Simulation summary

BaCaFeNbO6 (F-43m)
functional: CHGNet 0.3.0 (machine-learned potential)
remark: not the ground state
volume per atom: 13.2 Å³ per atom

Al$_{2}$PAs (R3m)
functional: GFN1-xTB (tight binding)
volume per atom: 21.4 Å³ per atom

La$_{2}$IrCuSb$_{4}$ (P$\bar{4}$m2)
functional: PBE
volume per atom: 25.6 Å³ per atom

TaNbAl$_{6}$ (P4/mmm)
functional: revTPSS
volume per atom: 15.7 Å³ per atom

In (Pm-3m)
functional: PET-OMAD-S (machine-learned potential)
volume per atom: 27.4 Å³ per atom
observed: In (I4/mmm): volume 25.49 Å³/atom (diffraction)

SiSn (R3m)
functional: r2SCAN
volume per atom: 27.2 Å³ per atom

double perovskite Ba$_{2}$ZnMoO$_{6}$, at 4.5 GPa
functional: PBE
volume per atom: 13.3 Å³ per atom

In$_{3}$GaTe$_{2}$Se$_{2}$ (C2), uniaxial strain ε = -1.6% along [001]
functional: PBEsol
volume per atom: 27.7 Å³ per atom

MnPt$_{3}$Ni$_{2}$ (P2/m)
functional: PBEsol
volume per atom: 13.1 Å³ per atom

B2 ZrRh
functional: r2SCAN
volume per atom: 17.6 Å³ per atom
observed: volume 17.89 Å³/atom (diffraction)

PbTiCSe (R3m), biaxially strained by +1.5% in the (0001) plane
functional: rev-vdW-DF2
volume per atom: 25.1 Å³ per atom

Li$_{3}$Ag$_{3}$PAs (P3m1), uniaxial strain ε = +1% along [0001]
functional: PET-OMAD-S (machine-learned potential)
volume per atom: 16.4 Å³ per atom

ZrWN$_{2}$ (P$\bar{3}$m1)
functional: PET-OMat-S (machine-learned potential)
volume per atom: 11.2 Å³ per atom

cubic BaTiO3 (Pm-3m), started as Pmmm
functional: SevenNet-0 (machine-learned potential)
volume per atom: 13.1 Å³ per atom
observed: volume 12.86 Å³/atom (diffraction)

Pt6PbSb (P4/mmm), -0.75% uniaxial strain along [110]
functional: PET-OMat-S (machine-learned potential)
volume per atom: 17.3 Å³ per atom

NaBiTi$_{2}$O$_{6}$ (P4mm)
functional: r2SCAN
remark: doubtful: it relaxed to a cell whose proportions differ from the given one's by over 8%
volume per atom: 12.4 Å³ per atom

CsBaBr$_{3}$ (Pnma)
functional: PET-OMat-S (machine-learned potential)
volume per atom: 47.4 Å³ per atom

AsAlNSb (P3m1)
functional: PBEsol
volume per atom: 20.3 Å³ per atom

Na$_{2}$ZnSnO$_{4}$ (P1)
functional: MACE-MPA-0+D3(BJ) (machine-learned potential)
volume per atom: 11.6 Å³ per atom

Ba2HfTiO6 (Fm-3m)
functional: SevenNet-l3i5+D3(BJ) (machine-learned potential)
volume per atom: 13.7 Å³ per atom

Pb$_{5}$S$_{3}$Se$_{2}$ (R$\bar{3}$m), biaxially strained by +3% in the (0001) plane
functional: PET-OMAD-S (machine-learned potential)
volume per atom: 27.3 Å³ per atom

Co (Fd-3m)
functional: r2SCAN
volume per atom: 11.3 Å³ per atom
observed: Co (Fm-3m): volume 11.17 Å³/atom (diffraction)

GeSi$_{9}$ (R3m), biaxially strained by +3% in the (0001) plane
functional: SevenNet-0 (machine-learned potential)
volume per atom: 21.5 Å³ per atom

Hf$_{3}$Ta$_{2}$NbC$_{6}$ (C2/m)
functional: PBE
volume per atom: 11.8 Å³ per atom